When Mo3Al (Immm, #71) is calculated with PBE, the theoretical bandgap is 0.00 eV. As measured, Mo3Al (A15, Pm-3n) has a band gap of 0 eV (a metal, no gap).
We ran HSE06@PBE on Sr4TeO3 (Pm-3m) and found that its theoretical bandgap is 3.54 eV.
We ran HSE06 on rhombohedral BaTiO3 (R3m, #160) (under uniaxial strain of +1.5% in the [0001] direction) and found that its theoretical bandgap is 3.85 eV. Experiment gives BaTiO3 (P4mm) a band gap of 3.3 eV (n-type).
When ordered SnSb0.75As0.25 (Pm-3m, #221) is calculated with PBE, the theoretical bandgap is 0.00 eV.
When GaAl2P2Sb (I-4m2, #119) is calculated with rSCAN, the theoretical bandgap is 1.27 eV.
When Sr2ZnP2 (I4/mmm, #139) is calculated with WC, the theoretical bandgap is 0.46 eV.
We ran HSE06@PBE on CaGaGeH (P3m1, #156) and found that its theoretical bandgap is 0.88 eV.
When KSnSb (P63mc, #186) (same cell size and shape as KSnAs) is calculated with PBEsol, the theoretical bandgap is 0.50 eV. Experimentally, unstrained KSnSb (P63mc) has a band gap of 0.54 eV (powder, diffuse reflectance).
When anti-CdI2-type Ag2F (under uniaxial strain of +1% in the [1-100] direction) is calculated with PBE, the theoretical bandgap is 0.00 eV. In the lab, unstrained Ag2F (hexagonal, P-3m1) shows a band gap of 0 eV (a metal, no gap).
We ran HSE06@PBE on BeCdSSe (P3m1, #156) (-2.4% (0001) biaxial strain) and found that its theoretical bandgap is 1.63 eV.
We ran GW (G0W0 from PBE) on InAlP2 (P3m1) (-4.5% biaxial strain in the (0001) plane, other dimensions held) and found that its theoretical bandgap is 1.80 eV. Measurements on In0.5Al0.5P (zincblende random alloy, F-43m) find a smallest direct gap of 2.6 eV (film, low-temperature optical absorption).
We ran GW (G0W0 from PBEsol) on wurtzite AlN (P63mc) (+2% biaxial strain in the (0001) plane) and found that its theoretical bandgap is 5.37 eV. Measurements on unstrained AlN (wurtzite, P63mc) find a band gap of 6.0 eV (300 K).
We ran MS2 on NbRu2Ti (Fm-3m, #225) and found that its theoretical bandgap is 0.00 eV.
We ran LDA on ordered In0.5Al0.5N (R-3m, #166) (same cell size and shape as ScAlN2) and found that its theoretical bandgap is 2.46 eV. Experiment gives In0.5Al0.5N (alloy, wurtzite, P63mc) an optical gap of 2.56 eV (film, sputtered on sapphire, degenerate n-type 10^20-10^21 cm-3, Burstein-Moss shifted).
We ran HSE06@PBE on cubic perovskite KTaO3 (-3.6% (001) biaxial strain, out-of-plane dimension fixed) and found that its theoretical bandgap is 4.02 eV. In experiments on unstrained KTaO3 (perovskite, Pm-3m), the band gap is 3.5 eV (approximate).
We ran GW (G0W0 from PBEsol) on c-BN and found that its theoretical bandgap is 6.05 eV. In experiments on BN (F-43m), the band gap is 6.4 eV (zincblende, 300 K, indirect).
When rock-salt PbSe (Fm-3m) is calculated with LAK, the theoretical bandgap is 0.92 eV. Measurements on it find a band gap of 0.26 eV (295 K, optical absorption edge).
When Al2PN (R3m) is calculated with PBE0, the theoretical bandgap is 0.87 eV.
We ran PBEsol on HfTaCN (P3m1, #156) (same cell size and shape as HfZrCN) and found that its theoretical bandgap is 0.00 eV.
We ran RPBE on SnGeSSe (R3m) and found that its theoretical bandgap is 0.65 eV.
When hexagonal graphite (C) (at p = 8 GPa) is calculated with HSEsol, the theoretical bandgap is 0.00 eV. In experiments on C (graphite, P63/mmc) at ambient pressure, the band gap is 0.0 eV (0 K).
We ran GW (G0W0 from PBEsol) on rock-salt KCl and found that its theoretical bandgap is 8.11 eV. In the lab, it shows a band gap of 8.4 eV (rocksalt).
We ran PBEsol on ordered ScSe0.5S0.5 (P4/mmm, #123) and found that its theoretical bandgap is 0.00 eV.
We ran HSE06@PBE on ordered Mg0.5Zn0.5Se (R-3m, #166) (under uniaxial strain of -2.4% in the [0001] direction) and found that its theoretical bandgap is 1.13 eV.